[PBEsol] Yb₂Eu₂Bi₂O (I4/mmm), +1.5% (001) biaxial strain: volume = 26.2 Å³/atom
[PET-OMat-S (machine-learned potential)] TiPdGe (Pnma), at 10 GPa: volume = 14.9 Å³/atom [lab value: TiPdGe (P-62m) at ambient pressure: volume 15.52 Å³/atom (293 K, diffraction)]
[rev-vdW-DF2] Pt₄S₅Te₃ (Pm): volume = 20.6 Å³/atom
[PBEsol] infinite-layer GdNiO₂: volume = 11.5 Å³/atom
[PET-OMat-S (machine-learned potential)] Zr3TaSi2 (P-3m1): volume = 18.4 Å³/atom
[r2SCAN] Hf₄MoN₄ (I4/m): volume = 12.3 Å³/atom
[SevenNet-l3i5 (machine-learned potential)] AlAsO4 (C2221): volume = 16.3 Å³/atom [lab value: AlAsO4 (P3121): volume 13.61 Å³/atom (173 K, diffraction)]
[PET-OMat-S+D3(BJ) (machine-learned potential)] Cd₅Hg₃S₈ (P3m1), -1.6% (112̄0) biaxial strain: volume = 25.2 Å³/atom
[r²SCAN+D3(BJ)] HfSn₃S₄Se₂Te₂ (Cm), -1.6% (001) biaxial strain: volume = 25.7 Å³/atom
[PBEsol] SrBi₂TiO₆ (R3), under 6 GPa pressure: volume = 13.8 Å³/atom
[PBEsol] Pt2Ni (C2/m): volume = 13.6 Å³/atom
[GFN1-xTB (tight binding)] Ga5NAs4 (Imm2): volume = 21.3 Å³/atom
[r²SCAN+D3(BJ)] C₁₄H₄Br₁₀ (P1̄): volume = 17.3 Å³/atom [lab value: volume 17.65 Å³/atom (273 K, diffraction)]
[PET-OMat-S (machine-learned potential)] TaGeSb (P4/nmm): volume = 19.5 Å³/atom
[PBEsol] Cu₂MgCl₄ (I4̄2m): volume = 21.3 Å³/atom
[PET-MAD-S 1.6 (machine-learned potential)] Pd₆AuLi (P4/mmm): volume = 15.0 Å³/atom
[PBEsol] Mn₃N₂ (I4/mmm), +3% uniaxial strain parallel to [001] (remark: not the ground state): volume = 9.4 Å³/atom
[PBEsol] TiVS2 (P-31m): volume = 13.5 Å³/atom
[SCAN] RbBrF₂ (R3̄m): volume = 26.1 Å³/atom
[HSE06] Ti (P6/mmm): volume = 16.8 Å³/atom [lab value: Ti (P63/mmc): volume 17.66 Å³/atom (diffraction)]
[HSE06] ReAu₃Cu (C2/c), -1% (100) biaxial strain (remark: doubtful): volume = 16.1 Å³/atom
[MACE-MPA-0 (machine-learned potential)] Pb₃SnSe₄ (C2/m), under 2 GPa pressure: volume = 28.4 Å³/atom
[PBEsol] EuPd₅ (P6/mmm): volume = 17.7 Å³/atom
[PBEsol] Pb₃MgS₄ (P4/mmm), +3% (001) biaxial strain: volume = 25.3 Å³/atom